half-Heusler LuNiSb (F-43m), +3.6% biaxial strain in the (111) plane
functional: PBEsol
lowest optical phonon at the zone centre (negative if imaginary): 145.8 cm⁻¹

CaTi2SnO6 (P4/mmm), on the lattice of PbTi2SnO6
functional: MACE-MPA-0+D3(BJ) (machine-learned potential)
lowest optical phonon at the zone centre (negative if imaginary): -178.9 cm⁻¹

LiErTa (P63/mmc)
functional: PET-OMat-S (machine-learned potential)
lowest optical phonon at the zone centre (negative if imaginary): 37.98 cm⁻¹

Al2PAs (P3m1)
functional: r2SCAN
lowest optical phonon at the zone centre (negative if imaginary): 50.83 cm⁻¹
mean electronic relative permittivity: 7.792
long-wavelength refractive index (mean over directions): 2.791

CaB6 (Pm-3m), on the lattice of BaB6
functional: PBEsol
lowest optical phonon at the zone centre (negative if imaginary): 65.84 cm⁻¹

zirconium ditelluride, two-dimensional (2D) nanosheet
functional: PBEsol
lowest optical phonon at the zone centre (negative if imaginary): 97.45 cm⁻¹

CoZnSiO4 (Imma)
functional: rigid-ion Morse (force field)
lowest optical phonon at the zone centre (negative if imaginary): -143.8 cm⁻¹

rocksalt hafnium nitride (Fm-3m), -1.5% biaxial strain in the (001) plane, other dimensions held
functional: PET-OMat-S (machine-learned potential)
lowest optical phonon at the zone centre (negative if imaginary): 477.3 cm⁻¹

YGa2AlN4 (P-42m)
functional: PET-MAD-S 1.6 (machine-learned potential)
lowest optical phonon at the zone centre (negative if imaginary): 179.3 cm⁻¹

Cd5SeTe4 (R3m)
functional: Stillinger-Weber (force field)
lowest optical phonon at the zone centre (negative if imaginary): 31.01 cm⁻¹

hafnium germanate (Pmmn)
functional: MACE-MPA-0 (machine-learned potential)
remark: doubtful: it relaxed to a cell whose proportions differ from the given one's by over 8%
lowest optical phonon at the zone centre (negative if imaginary): -113.7 cm⁻¹

SrRuSe3 (Pm-3m)
functional: SevenNet-l3i5 (machine-learned potential)
lowest optical phonon at the zone centre (negative if imaginary): -126.4 cm⁻¹

MoSSe, two-dimensional (2D) nanosheet, +1% biaxial strain in its plane
functional: vdW-DF-cx
lowest optical phonon at the zone centre (negative if imaginary): 202.7 cm⁻¹

AlBN2 (P3m1), +0.75% shear strain between [1-100] and [11-20]
functional: PET-MAD-S 1.6 (machine-learned potential)
lowest optical phonon at the zone centre (negative if imaginary): 317.7 cm⁻¹

ZnGeN2 (R3m)
functional: PBE
lowest optical phonon at the zone centre (negative if imaginary): 119.6 cm⁻¹

L10 FeNi (P4/mmm), -1% biaxial strain in the (001) plane
functional: PET-OMat-S (machine-learned potential)
lowest optical phonon at the zone centre (negative if imaginary): 203.3 cm⁻¹

Pd5CoSi2Ge (Amm2)
functional: PET-OMat-S (machine-learned potential)
lowest optical phonon at the zone centre (negative if imaginary): 65.33 cm⁻¹

MgCd2S2Se (P3m1)
functional: MACE-MPA-0 (machine-learned potential)
lowest optical phonon at the zone centre (negative if imaginary): 29.41 cm⁻¹

InAl4N5 (R-3m), -2.25% biaxial strain in the (0001) plane, other dimensions held
functional: PBEsol
lowest optical phonon at the zone centre (negative if imaginary): 123.2 cm⁻¹
mean electronic relative permittivity: 5.814
long-wavelength refractive index (mean over directions): 2.411
birefringence (extraordinary less ordinary index): 0.093
experiment: Al0.8In0.2N (alloy, P63mc): electronic permittivity = 4.57 (film, in the basal plane, 300 K, spectroscopic ellipsometry), size of the birefringence = 0.068 (film, at 413 nm, optically positive, spectroscopic ellipsometry)

perovskite cesium cadmium fluoride, +2% biaxial strain in the (111) plane
functional: PBE
lowest optical phonon at the zone centre (negative if imaginary): 64.60 cm⁻¹
mean electronic relative permittivity: 2.600
long-wavelength refractive index (mean over directions): 1.612
birefringence (extraordinary less ordinary index): -0.003

W2NbC3 (Immm)
functional: PET-OMAD-S (machine-learned potential)
lowest optical phonon at the zone centre (negative if imaginary): 67.05 cm⁻¹

NaCuH2S2 (Pccm)
functional: PET-OMat-S (machine-learned potential)
lowest optical phonon at the zone centre (negative if imaginary): -70.49 cm⁻¹

LiHgP (F-43m), +1% biaxial strain in the (111) plane
functional: PBE+D3(BJ)
lowest optical phonon at the zone centre (negative if imaginary): 160.1 cm⁻¹

defect chalcopyrite HgAl2Se4, -1.5% biaxial strain in the (110) plane
functional: PBEsol
lowest optical phonon at the zone centre (negative if imaginary): 48.97 cm⁻¹
mean electronic relative permittivity: 7.579
long-wavelength refractive index (mean over directions): 2.753